Computed values

## InAl3O6 in Cm
MACE-MPA-0 (machine-learned potential) results
minimum optical phonon frequency ω_min at the Γ point (imaginary modes negative): 84.71 cm-1

## Hf2ZrTiN4 in P2/m, +2% biaxial strain in the (001) plane
DFT (PBE) results
longest N–neighbour distance in the first coordination sphere: 2.294 Å
out-of-plane strain ε_⊥ for the (001) orientation: -1.522 %

## MgZn2Se3 in P3m1
MACE-MPA-0 (machine-learned potential) results
B_0: 52 GPa

## WO3 in P4/nmm, -0.5% biaxial strain in the (100) plane
PBE+SOC results
remark: doubtful
reciprocal of the direction-averaged inverse hole effective mass: 1.675 m0

## wurtzite beryllium monoxide in P6_3mc, -1.6% strain applied along the [0001] axis
GW (G0W0@LDA) results
calculated lowest direct band-gap energy E_dir: 10.75 eV
experimental value: unstrained BeO (wurtzite, P63mc): band gap 10.6 eV

## SbNbO4 in Pnna
DFT (PBEsol) results
E − E(Cmmm): -186.6 meV per atom

## LaOH in Fddd
DFT (PBE) results
reciprocal of the direction-averaged inverse hole effective mass: 1.183 m0

## cubic lead(II) zirconate in Pm-3m, starting from the Pm-3m structure
DFT (PBE) results
E_f: -2.4 eV/atom

## NbW2Mo in P2/m, biaxial ε_∥ = -1%, (001) plane
r2SCAN meta-GGA results
longest Mo–neighbour distance in the first coordination sphere: 2.780 Å
out-of-plane strain ε_⊥ for the (001) orientation: 0.959 %

## CsAsF6 (caesium hexafluoroarsenate) in R-3
HSE06@PBE results
calculated VBM–CBM gap: 8.1 eV

## Be3Zn3SSe5 in P3m1
RPBE results
reciprocal of the direction-averaged inverse hole effective mass: 0.441 m0

## KSnP in P6_3mc, using the KSnAs cell parameters
DFT (PBEsol) results
stiffness matrix element C33: 33.78 GPa
stiffness matrix element C44: 13.38 GPa
ν_H: 0.203
longitudinal sound speed in the polycrystalline material: 3.550 km/s
transverse elastic wave velocity in the polycrystal: 2.167 km/s
Debye temperature from elastic constants: 226.9 K

## HfZrN2 in P4/mmm
PET-MAD-S 1.6 (machine-learned potential) results
Voigt–Reuss–Hill shear modulus: 129.3 GPa
VRH-averaged elastic modulus E: 323.9 GPa
stiffness matrix element C11: 379.8 GPa
stiffness matrix element C12: 199.1 GPa
stiffness matrix element C13: 75.80 GPa
stiffness matrix element C33: 504.4 GPa

## MgZnSe2 in P3m1
SevenNet-l3i5+D3(BJ) (machine-learned potential) results
B_0: 54 GPa

## RbLaS2 in R-3m, -2.4% biaxial strain in the (10-10) plane
r2SCAN meta-GGA results
atomic volume: 30 Å³ per atom
experimental value: unstrained RbLaS2 (R-3m): volume 30.54 Å³/atom (293 K, diffraction)

## Mg3Cd2ZnSe6 in P1, P1 atomic arrangement with 50% mixed pairs
SevenNet-0+D3(BJ) (machine-learned potential) results
E_f: -0.9 eV/atom

## GeSc2Se2Te2 in R3m, biaxial ε_∥ = +2%, (0001) plane
r2SCAN meta-GGA results
calculated VBM–CBM gap: 0.0 eV

## CuInClBr in Amm2
rev-vdW-DF2 results
E_f: -0.6 eV/atom

## GeScInTe4 in Cmme
PW91 results
mean density of states in a window of roughly ±0.4 eV centred on E_F: 0.396 states/eV per atom

## PtSTe in P6_3mc
PBE+D3(BJ) results
mean density of states in a window of roughly ±0.2 eV centred on E_F: 0.535 states/eV per atom

## Lu2TaNbO8 in C2
MACE-MPA-0 (machine-learned potential) results
remark: without LO-TO splitting
highest-frequency Γ mode without LO–TO splitting: 789 cm-1

## L12 LuAl3 in Pm-3m
DFT (PBE) results
average Fermi velocity: 7.047 10⁵ m/s
Voigt–Reuss–Hill shear modulus: 63.38 GPa
VRH-averaged elastic modulus E: 150.3 GPa
stiffness matrix element C11: 161.5 GPa
stiffness matrix element C12: 38.83 GPa
stiffness matrix element C44: 64.78 GPa

## In3TeSeS in Cm, pressurized to 4.5 GPa
PBE+D3(BJ) results
remark: doubtful: the gap is so narrow that the bands may be inverted
reciprocal of the direction-averaged inverse hole effective mass: 0.305 m0

## SiO2 (silicon(IV) oxide) in I4_1/amd
DFT (PBE) results
atomic volume: 9 Å³ per atom
experimental value: SiO2 (P3221): volume 12.56 Å³/atom (298 K, diffraction)

## SnGe3Se4 in C2/m
PET-MAD-S 1.6 (machine-learned potential) results
atomic volume: 24 Å³ per atom

## Ga3As3N8 in Pm
DFT (PBE) results
ρ_calc: 4.971 g/cm^3
average nearest-neighbor distance ⟨d_NN⟩: 1.844 Å
a-axis length: 7.979 Å
unit cell dimension b: 3.103 Å
unit-cell parameter c: 8.185 Å
angle β between the conventional lattice vectors a and c: 115.8 degrees

## NaTmO2 in I4_1/amd, biaxial ε_∥ = -3%, (001) plane
DFT (PBE) results
max. atomic spin moment m_s: 1.826 μ_B
energy relative to the unstrained structure: 19.27 meV per atom
half-trace of the in-plane stress tensor (compression negative): -7.690 GPa

## Ti2SnO6 in C222
PBEsol+U results
atomic volume: 21 Å³ per atom

## Sn2FeNbO6 in P4/mmm
HSE06 hybrid DFT results
max. atomic spin moment m_s: 4.240 μ_B

## YOH in Fddd
HSE06 hybrid DFT results
calculated lowest direct band-gap energy E_dir: 3.712 eV

## CdHgZnTe3 in P3m1
r2SCAN meta-GGA results
stiffness matrix element C33: 77.95 GPa
stiffness matrix element C44: 14.56 GPa
ν_H: 0.328
longitudinal sound speed in the polycrystalline material: 3.178 km/s
transverse elastic wave velocity in the polycrystal: 1.609 km/s
Debye temperature from elastic constants: 167.6 K

## Zr2SSeTe2 in P3m1, +6.75% shear deformation between [11-20] and [1-100]
PBE+D3(BJ) results
average nearest-neighbor distance ⟨d_NN⟩: 2.689 Å
shortest Te–neighbor distance in the first coordination shell: 2.866 Å
longest Te–neighbour distance in the first coordination sphere: 2.954 Å